{"compound": "N4ScZr3", "space_group": "Pm-3m", "method": "HSE06", "electronic DOS in a window of about ±0.2 eV centered on the Fermi energy [states/eV per atom]": 0.209}
{"compound": "Se3TaTeW", "space_group": "P3m1", "method": "rVV10", "electronic DOS in a window of about ±0.2 eV centered on the Fermi energy [states/eV per atom]": 0.565}
{"compound": "Mo5Sb2Ti", "space_group": "P-4m2", "system": "at the lattice parameters of TiV5Sb2", "method": "r2SCAN+SOC", "electronic DOS in a window of about ±0.2 eV centered on the Fermi energy [states/eV per atom]": 0.480}
{"compound": "AlCo2Fe", "space_group": "Fm-3m", "system": "(001) plane strained biaxially by -2%", "method": "PBEsol+SOC", "electronic DOS in a window of about ±0.2 eV centered on the Fermi energy [states/eV per atom]": 0.338, "largest atomic spin magnetic moment [μ_B]": 2.680, "maximum on-site orbital magnetic moment (absolute value) [μ_B]": 0.051, "experiment": "CoFe0.5Al0.5 (Pm-3m): ordered moment = 2.68 μB (film, 10 nm, for Fe, 300 K, XMCD sum rules)"}